{"formula": "ordered GeS0.5Se0.5", "sg": "P2_1/m", "xc": "r²SCAN", "remark": "doubtful: it includes the strain energy of another functional's geometry", "formation energy [eV per atom]": -0.21}
{"formula": "Ga6Te4SeS", "sg": "Cm", "xc": "LDA", "direction-averaged hole mass m_h (harmonic mean) [m_e]": 0.393}
{"formula": "In5P2AsSb2", "sg": "Cm", "case": "neutral vacant P site (site 2 of 2), periodic cell with 30 atoms", "xc": "r²SCAN", "average displacement of first-nearest-neighbor atoms away from the defect site [angstrom]": -0.215, "maximum host-atom displacement [angstrom]": 0.502}
{"formula": "ordered W0.5Mo0.5N", "sg": "P6_3/mmc", "case": "Zr-on-W substitution, sublattice concentration 1/8", "xc": "LDA", "remark": "doubtful: it includes the strain energy of another functional's geometry", "substitution energy E_sub [eV]": -2.67}
{"formula": "IrRhZnGe", "sg": "F-43m", "case": "(110) surface, 6.5 Å film", "xc": "PBE", "specific surface energy [J m⁻²]": 1.16}
{"formula": "tetragonal magnesium fluoride", "case": "In-on-Mg substitution, sublattice concentration 1/8", "xc": "r²SCAN", "lattice constant a [angstrom]": 4.718, "lattice parameter c [angstrom]": 3.128, "mean dopant–neighbour distance over the 6 closest atoms [angstrom]": 2.242, "ΔV/V (per-atom volumes) [%]": 6.998}
{"formula": "In3BN4", "sg": "P-43m", "xc": "PBEsol", "E_mix (ref. BN and InN, both F-43m) [meV per atom]": 298.7}
{"formula": "Sb2Te3 (antimony(III) telluride)", "sg": "Immm", "case": "Bi-on-Te substitution (site 2 of 4), Bi doping level: 16.7%", "xc": "PBEsol", "remark": "doubtful", "lattice parameter c [angstrom]": 22.63}
{"formula": "Ga2AlP3", "sg": "Imm2", "case": "(010) surface, 11.7 Å film", "xc": "PBE+D3", "EA [eV]": 4.30}
{"formula": "CaN2 (calcium diazenide)", "sg": "I4/mmm", "case": "(100) facet, 8.9 Å slab", "xc": "LDA", "density of electronic states g(E) within roughly 0.2 eV on either side of the Fermi level [states/eV per atom]": 0.574}
{"formula": "Ca3Au", "sg": "Pnma", "case": "(100) surface, 7.8 Å film", "xc": "PBE", "work function φ [eV]": 1.34}
{"formula": "ordered Sn0.25Si0.25Ge0.5(11-20)", "sg": "P3m1", "case": "H-terminated 4.1 Å slab", "xc": "r²SCAN", "ionisation energy [eV]": 5.60}
{"formula": "VSnS2Se2", "sg": "Pm", "xc": "PBE+D3(BJ)", "formation energy [eV per atom]": -0.54}
{"formula": "Hf2GaSb3", "sg": "P-4m2", "case": "Hg-on-Ga substitution, sublattice concentration 1/4", "xc": "PET-MAD-S 1.6 (machine-learned potential)", "substitution energy E_sub [eV]": 0.82}
{"formula": "Cs6O2ICl", "sg": "P-6m2", "xc": "LDA", "calculated E_g (direct) [eV]": 1.231}
{"formula": "ordered AlAs0.875Sb0.125", "sg": "C2", "case": "Zn-on-Al substitution (site 2 of 4), sublattice concentration 1/16", "xc": "r2SCAN+rVV10", "substitution energy E_sub [eV]": 1.28}
{"formula": "Ba2ZrRuO6", "sg": "C2/m", "xc": "LDA", "density of electronic states g(E) within roughly 0.4 eV on either side of the Fermi level [states/eV per atom]": 0.375, "spin polarisation in the vicinity of the Fermi level [%]": -10.73, "largest on-site spin moment [μB]": 0.842}
{"formula": "C54 TiGe2", "sg": "Fddd", "xc": "MACE-MPA-0 (machine-learned potential)", "V/N [Å3/atom]": 16.0, "experiment": "volume = 15.97 Å³/atom (diffraction)"}
{"formula": "AlGa5P2As4", "sg": "P1", "xc": "PBEsol", "formation energy [eV per atom]": -0.36}
{"formula": "C54-titanium disilicide(100)", "case": "3.6 Å slab", "xc": "PBEsol", "mean nearest-neighbor separation [angstrom]": 2.449, "film thickness measured between the outermost atomic centers [angstrom]": 2.221, "minimum atomic pair distance r_min [angstrom]": 2.434}
{"formula": "wurtzite gallium nitride(10-10)", "case": "11.0 Å slab", "xc": "vdW-DF-cx", "ionisation energy [eV]": 5.71, "experiment": "GaN (P63mc): ionisation energy = 7.5 eV (p-type; sum of electron affinity and band gap)"}
{"formula": "NiBr2 (nickel(II) bromide)", "sg": "R-3m", "case": "sheet, 2 ML", "xc": "PBE+D3(BJ)", "EA [eV]": 5.22}
{"formula": "2H epsilon-gallium selenide", "case": "sheet, 4 ML", "xc": "PBEsol+D3(BJ)", "calculated E_g (direct) [eV]": 1.014, "experiment": "bulk GaSe (2H epsilon layered hexagonal, P-6m2): smallest direct gap = 2.02 eV (300 K, optical absorption)"}
{"formula": "HfZrSn2S8", "sg": "Pm", "case": "sheet, 2 ML", "xc": "HSE06@PBE", "calculated E_g (direct) [eV]": 2.553}
{"formula": "HfPtSi2", "sg": "Pmn21", "case": "(100) surface, 4.1 Å film", "xc": "PBEsol", "remark": "doubtful: it includes the strain energy of another functional's geometry", "specific surface energy [J m⁻²]": 1.45}
{"formula": "Si3Ge5", "sg": "P-42m", "case": "neutral Ge vacancy (next to 1 Ge and 3 Si), under -1% of biaxial strain in the (001) plane, 32-atom cell, Si-rich", "xc": "PBEsol", "remark": "doubtful: it includes the strain energy of another functional's geometry", "ΔE_f [eV]": 3.33}
{"formula": "LiMgH3", "sg": "R3c", "case": "(11-20) surface, 7.4 Å film", "xc": "HSE06", "calculated E_g (direct) [eV]": 4.307}
{"formula": "TiPtS2Se2", "sg": "P3m1", "case": "Cl-on-Se substitution (next to 3 Pt), Cl doping level: 12.5%", "xc": "rev-vdW-DF2", "lattice constant a [angstrom]": 3.547, "lattice parameter c [angstrom]": 11.23, "mean dopant–neighbour distance over the 3 closest atoms [angstrom]": 2.518, "ΔV/V (per-atom volumes) [%]": -2.659}
{"formula": "BiAsO4", "sg": "I41/a", "case": "neutral Bi vacancy, 24-atom cell", "xc": "WC", "remark": "doubtful: the moment doesn't fit the electron count, so bands are partly filled on this k-mesh", "net magnetic moment of the simulation cell (spin only) [μB]": 1.388, "largest on-site spin moment [μB]": 0.185}
{"formula": "hcp Ag", "sg": "P63/mmc", "case": "(0001) surface, 11.8 Å film", "xc": "LDA", "density of electronic states g(E) within roughly 0.2 eV on either side of the Fermi level [states/eV per atom]": 0.291}
{"formula": "WMoP3As", "sg": "Cm", "xc": "PBE", "density of electronic states g(E) within roughly 0.4 eV on either side of the Fermi level [states/eV per atom]": 0.361}
{"formula": "NbSi3C4", "sg": "P3m1", "case": "(11-20) surface, 6.3 Å film", "xc": "PBEsol", "ionisation energy [eV]": 4.52}